Computed values

When the indium gallium aluminum phosphide In2GaAl2P5 in R3m is calculated with GFN1-xTB (tight binding), the lowest optical phonon at the zone centre (negative if imaginary) is 37.81 cm⁻¹. We ran r²SCAN+rVV10 on 1T-tin diselenide in P-3m1 and found that its lowest optical phonon at the zone centre (negative if imaginary) is 122.3 cm⁻¹. We ran SevenNet-0 (machine-learned potential) on the sodium lithium bismuth fluoride NaLiBi2F12 in R-3m and found that its lowest optical phonon at the zone centre (negative if imaginary) is -53.50 cm⁻¹. When a sheet of AgBP2S6 (+1.5% biaxial strain in its plane) is calculated with PBE, the lowest optical phonon at the zone centre (negative if imaginary) is 33.75 cm⁻¹. We ran MACE-MPA-0 (machine-learned potential) on the titanium niobium silicide TiNbSi4 in F222 and found that its lowest optical phonon at the zone centre (negative if imaginary) is 183.4 cm⁻¹. When MgBi in P-6m2 (+2% biaxial strain in the (0001) plane, other dimensions held) is calculated with PET-OMAD-S (machine-learned potential), the lowest optical phonon at the zone centre (negative if imaginary) is 115.7 cm⁻¹. We ran PBE on marcasite iron ditelluride in Pnnm (uniaxially strained by -1% along [010]) and found that its lowest optical phonon at the zone centre (negative if imaginary) is 111.3 cm⁻¹. When intermetallic LiIrAu in Imma is calculated with PET-OMat-S (machine-learned potential), the lowest optical phonon at the zone centre (negative if imaginary) is 28.35 cm⁻¹. We ran SevenNet-l3i5 (machine-learned potential) on Te2MoO9 in Cmmm and found that its lowest optical phonon at the zone centre (negative if imaginary) is -268.4 cm⁻¹. We ran PET-OMat-S (machine-learned potential) on intermetallic Fe2PdNi in P3m1 and found that its lowest optical phonon at the zone centre (negative if imaginary) is -70.81 cm⁻¹. When purple gold (AuAl2) (uniaxial [001] strain of +1.5%, laterally clamped) is calculated with PBE, the lowest optical phonon at the zone centre (negative if imaginary) is 214.8 cm⁻¹. We ran PBEsol on MgSiNSb in P3m1 (-1% uniaxial strain along [0001]) and found that its lowest optical phonon at the zone centre (negative if imaginary) is 113.2 cm⁻¹. We ran SevenNet-l3i5 (machine-learned potential) on WPbSi2O8 in Pmmm and found that its lowest optical phonon at the zone centre (negative if imaginary) is -312.9 cm⁻¹. We ran MACE-MPA-0 (machine-learned potential) on MgIn4P4O in P-43m and found that its lowest optical phonon at the zone centre (negative if imaginary) is -99.14 cm⁻¹. We ran PET-OMAD-S (machine-learned potential) on the lithium tin molybdenum oxide Li2SnMoO6 in R-3 (biaxial ε∥ = -4.5%, (0001) plane) and found that its lowest optical phonon at the zone centre (negative if imaginary) is 171.0 cm⁻¹. When intermetallic Al3Sn in I4/mmm is calculated with PBEsol, the lowest optical phonon at the zone centre (negative if imaginary) is 118.3 cm⁻¹. When copper(II) sulfate (CuSO4) in F-43m is calculated with PBE, the lowest optical phonon at the zone centre (negative if imaginary) is -134.1 cm⁻¹. We ran rigid-ion Morse (force field) on the magnesium copper titanium oxide MgCu2TiO4 in P-6m2 and found that its lowest optical phonon at the zone centre (negative if imaginary) is 119.8 cm⁻¹. We ran MACE-MPA-0 (machine-learned potential) on Na2Mn2AsBi in P4mm and found that its lowest optical phonon at the zone centre (negative if imaginary) is 68.89 cm⁻¹. When LuTaO4 (M'-type fergusonite, P2/a, P2/c) at ambient pressure is measured, the electronic permittivity is 4.18 (ceramic, 300 K, infrared reflectivity fit). We ran PBE on lutetium tantalate (LuTaO4) in P-4m2 (under 10 GPa) and found that its lowest optical phonon at the zone centre (negative if imaginary) is -137.9 cm⁻¹, its mean electronic relative permittivity is 5.920, its long-wavelength refractive index (mean over directions) is 2.433 and its birefringence (extraordinary less ordinary index) is -0.251. When the lithium aluminum lead oxide LiAlPb2O6 in Pmm2 is calculated with SevenNet-0 (machine-learned potential), the lowest optical phonon at the zone centre (negative if imaginary) is -189.9 cm⁻¹. When yttrium platinum antimonide (YPtSb) in F-43m is calculated with optB88-vdW, the lowest optical phonon at the zone centre (negative if imaginary) is 124.1 cm⁻¹. When WMo2Si6 in C222 is calculated with PBE, the lowest optical phonon at the zone centre (negative if imaginary) is 168.0 cm⁻¹. When Ru4Ge3C in R3 is calculated with PET-OMat-S (machine-learned potential), the lowest optical phonon at the zone centre (negative if imaginary) is 96.51 cm⁻¹. We ran SevenNet-l3i5 (machine-learned potential) on ThFeSe3 in Cmcm and found that its lowest optical phonon at the zone centre (negative if imaginary) is 43.93 cm⁻¹. When the tungsten molybdenum sulfide WMoS4 in P-3m1 is calculated with PBE+D3(BJ), the lowest optical phonon at the zone centre (negative if imaginary) is 22.07 cm⁻¹, the mean electronic relative permittivity is 12.20 and the long-wavelength refractive index (mean over directions) is 3.493. We ran PET-OMAD-S (machine-learned potential) on the zirconium molybdenum silicide ZrMoSi2 in Pmmm and found that its lowest optical phonon at the zone centre (negative if imaginary) is -150.2 cm⁻¹. When the indium gallium selenide InGa3Se4 in P3m1 (biaxial ε∥ = -1%, (0001) plane) is calculated with SevenNet-l3i5+D3(BJ) (machine-learned potential), the lowest optical phonon at the zone centre (negative if imaginary) is 17.92 cm⁻¹. When intermetallic TiTa in Cmmm (uniaxially strained by -2.4% along [100]) is calculated with EAM (force field), the lowest optical phonon at the zone centre (negative if imaginary) is 71.43 cm⁻¹. We ran CHGNet 0.3.0 (machine-learned potential) on the hafnium vanadium oxide HfV3O8 in P2/m and found that its lowest optical phonon at the zone centre (negative if imaginary) is 55.47 cm⁻¹. When intermetallic Ti2CoAl in P4/mmm is calculated with MACE-MPA-0 (machine-learned potential), the lowest optical phonon at the zone centre (negative if imaginary) is 74.37 cm⁻¹. We ran PBEsol on Zn3InAlO6 in R3m (+2% uniaxial strain along [0001], other dimensions held) and found that its lowest optical phonon at the zone centre (negative if imaginary) is 56.01 cm⁻¹.